[SevenNet-l3i5 (machine-learned potential)] Ti₂MnRu (P4/mmm, tetragonal): E_form = -0.56 eV atom⁻¹
[DFT (LDA)] BaAg₃Ga₄ (P4/mmm, tetragonal): electronic DOS in a window of about ±0.2 eV centered on the Fermi energy = 0.486 states/eV per atom
[DFT-PBE] Ga3AlP3Sb (Amm2): Debye temperature ΘD from the average sound velocity = 370.9 K
[r2SCAN+rVV10] MnP-type NiSi, under +1.5% shear between [010] and [100]: calculated band gap Eg = 0.00 eV [lab value: unstrained NiSi (Pnma): band gap 0 eV (a metal, no gap)]
[r2SCAN+D4] CdZn₃Se₂Te₂ (Pm, monoclinic), at a pressure of 1.5 GPa: me* = 0.11 m0
[DFT-PBE] Ta2CN (P-6m2), -1.2% uniaxial strain along [0001]: electronic DOS in a window of about ±0.2 eV centered on the Fermi energy = 0.515 states/eV per atom, ⟨vF⟩ = 3.945 10⁵ m/s, strain energy Es = 3.982 meV atom⁻¹, uniaxial stress (tension positive) = -9.460 GPa
[DFT-PBE] TaSe₂, sheet: a = 3.504 Å, mean NN distance = 2.612 Å, thickness t measured between outermost atomic centres = 3.304 Å
[DFT-PBE] Cd4Zn2S3Se3 (P3m1), +0.75% biaxial strain in the (0001) plane: strain energy Es = 0.591 meV atom⁻¹, average in-plane stress (tensile positive) = 0.657 GPa